Calculated properties

monoclinic Au<sub>2</sub>As<sub>2</sub>SeS in Pc
functional: rev-vdW-DF2
remark: doubtful: the cell and its end members may not have kept one structure
enthalpy of mixing ΔH<sub>mix</sub> from the Pca21 end members AuAsS and AuAsSe: 1.143 meV/atom

tetragonal RuCu<sub>3</sub>Al<sub>4</sub> in P4/mmm, Ga<sub>Al</sub>, 1 in 16
functional: r2SCAN+D3(BJ)-ATM
substitution energy: 0.6 eV

rhombohedral CdS in R3m, (11-20) surface, 10.3 Å film
functional: HSE12s
calculated E<sub>g</sub>^dir: 2.744 eV
experiment: bulk CdS (P63mc): band gap 2.5 eV

orthorhombic ordered Ga<sub>0.2</sub>Al<sub>0.8</sub>N in Imm2
functional: DFT (PBEsol)
remark: doubtful: it relaxed to a cell whose proportions differ from the given one's by over 8%
mean atomic volume: 11 A^3/atom

rhombohedral Zr<sub>3</sub>NbTe<sub>8</sub> in R-3m, free-standing 2D crystal, 2 layers
functional: DFT-LDA
remark: doubtful
work function φ: 5.0 eV

V2MnNi3Ga2 in Pn-3m
functional: DFT (PBEsol)
mean atomic volume: 12 A^3/atom

δ-LiAlO<sub>2</sub>, Zn<sub>Al</sub>, 1 in 10
functional: BEEF-vdW
total magnetization of the cell: 0.999 Bohr magnetons
maximum atom-resolved spin moment: 0.173 Bohr magnetons

orthorhombic Fe<sub>5</sub>Co<sub>6</sub>Ga in Immm, (001) surface, 11.9 Å film
functional: SevenNet-l3i5 (machine-learned potential)
surface energy: 2.3 J/m²

tetragonal Li<sub>2</sub>Mg<sub>2</sub>BiAs in P-4m2
functional: HSE06 hybrid DFT
calculated widest DOS gap near the Fermi level E<sub>F</sub>: 1.152 eV
calculated ε(lowest unoccupied) − ε(highest occupied): 1.152 eV

Hf4FePt in P4/mcc
functional: PET-OMat-S (machine-learned potential)
E<sub>form</sub>: -0.5 eV/atom

orthorhombic Co<sub>4</sub>Ni in Immm, (010) surface, 3.5 Å film
functional: HSE12s
remark: doubtful: the cells may be in different spin or electronic states, so their differences needn't come from the stated change
magnetic moment per atom: 2.0 Bohr magnetons per atom

monoclinic ordered Ga<sub>0.875</sub>Al<sub>0.125</sub>P in Pm, v<sub>Ga</sub><sup>×</sup> (site 1 of 5), 32-atom cell
functional: r2SCAN meta-GGA
remark: doubtful: the moment doesn't fit the electron count, so bands are partly filled on this k-mesh
total magnetization of the cell: 2.852 Bohr magnetons
maximum atom-resolved spin moment: 0.379 Bohr magnetons

MgAgCu2 in I-4m2, (100) surface, 3.8 Å film
functional: MGGAC
remark: doubtful
work function φ: 3.8 eV

orthorhombic AuSb in Pnma, (100) surface, 12.3 Å film
functional: DFT (PBEsol)
near-Fermi-level density of states (DOS, window half-width ≈ 0.4 eV): 0.458 states/eV per atom

Ni4Zn3Ge in I4/mmm
functional: r2SCAN meta-GGA
E<sub>form</sub>: -0.2 eV/atom

orthorhombic BaSr<sub>2</sub>Pd in Cmcm, (001) surface, 20.7 Å film
functional: MACE-MPA-0 (machine-learned potential)
surface energy: 0.2 J/m²

tetragonal Zr<sub>3</sub>TiCu<sub>2</sub>Au<sub>6</sub> in I4mm
functional: PET-OMat-S (machine-learned potential)
compression modulus: 138 GPa

InGa4Te7 in Pmn21
functional: r2SCAN+rVV10
calculated widest DOS gap near the Fermi level E<sub>F</sub>: 1.229 eV
calculated ε(lowest unoccupied) − ε(highest occupied): 0.000 eV

tetragonal MgCu<sub>2</sub>GeTe<sub>4</sub> in I-42m
functional: DFT (PBEsol)
second-order elastic constant C<sub>13</sub>: 42.81 GPa
second-order elastic constant C<sub>33</sub>: 66.07 GPa
second-order elastic constant C<sub>44</sub>: 25.96 GPa
isotropic Poisson ratio (VRH): 0.332

MgV2O6 in C2/c
functional: r2SCAN meta-GGA
mean atomic volume: 13 A^3/atom
experiment: MgV2O6 (C2/m): volume 11.28 Å³/atom (diffraction)

triclinic ZrS<sub>2</sub>I<sub>2</sub> in P-1
functional: r2SCAN+D3(BJ)
CBM effective mass: 1.96 m₀

orthorhombic AgCu<sub>2</sub>GaS<sub>4</sub> in Pmn2<sub>1</sub>
functional: HSE06 hybrid DFT
near-Fermi-level density of states (DOS, window half-width ≈ 0.4 eV): 0.516 states/eV per atom

tetragonal MnAl in P4/mmm
functional: PBEsol+DMFT
maximum PM-phase persistent d-shell moment: 2.272 Bohr magnetons
instantaneous d-shell moment (maximum over sites): 2.763 Bohr magnetons

tetragonal YCu<sub>6</sub>Ge<sub>2</sub> in P4/mmm, v<sub>Cu</sub><sup>×</sup> (6-fold site), 36-atom cell
functional: HSE06 hybrid DFT
near-Fermi-level density of states (DOS, window half-width ≈ 0.4 eV): 0.262 states/eV per atom

Cu2CdGeS3Te in Cm, As substituting for S (site 1 of 2), 1 in 12
functional: DFT (PBEsol)
calculated ε(lowest unoccupied) − ε(highest occupied): 0.000 eV

monoclinic CuTeSeCl in P2<sub>1</sub>/c, free-standing 2D crystal, 2 layers
functional: r2SCAN+D4
CBM effective mass: 1.82 m₀

rhombohedral Ti<sub>4</sub>Ru<sub>3</sub> in R-3
functional: HSE06 hybrid DFT
remark: doubtful: the average over energy may be far from the value at the Fermi level itself, and can even change the other way
near-Fermi-level density of states (DOS, window half-width ≈ 0.4 eV): 0.543 states/eV per atom

La2TaIr3Si4 in P-4m2, Nb substituting for Ta, 1 in 4
functional: SevenNet-l3i5 (machine-learned potential)
substitution energy: -0.2 eV

trigonal CsKSeF<sub>6</sub> in P312, K<sub>i</sub><sup>×</sup>, 27-atom cell, from the pure elements
functional: SevenNet-l3i5 (machine-learned potential)
formation enthalpy: -2.7 eV

rhombohedral Ba2LaRuO6 in R-3, #148, Ge_Ru defect, 1/4 substitution
functional: DFT (PBEsol)
remark: not the ground state
total magnetization of the cell: 8 Bohr magnetons
maximum atom-resolved spin moment: 1.454 Bohr magnetons

SrAlO3 in Pm-3m
functional: DFT (PBEsol)
compression modulus: 162 GPa

tetragonal MgWRh<sub>2</sub> in P4/mmm, (110) surface, 10.1 Å film
functional: r2SCAN meta-GGA
work function φ: 4.5 eV